Computed values

rock salt tantalum(IV) carbide (110) (Fm3̄m), t_film = 6.3 Å by GGA-PBEsol → ⟨d_NN⟩ 2.122 Å, slab thickness between the outermost nuclei 4.713 Å, min. internuclear distance 2.078 Å
orthorhombic PdNiGe₂ (Pmn2₁) by MACE-MPA-0 (machine-learned potential) (remark: without LO-TO splitting) → highest phonon wavenumber at q = 0 (without LO–TO splitting) 240 1/cm
monoclinic ordered Hf₀.₈Zr₀.₂Se₂ (C2/m), free-standing 2D crystal, thickness 1 layer by r2SCAN+D3(BJ) → reciprocal of the direction-averaged inverse hole effective mass 0.199 m_e
tetragonal SrAl₄ (100) (I4/mmm), t_film = 13.2 Å by r2SCAN+D4 → electron work function 3.65 eV [observed: SrAl4 (body-centred tetragonal, I4/mmm): work function 3.05 eV (film, (001) face, UPS secondary electron cutoff)]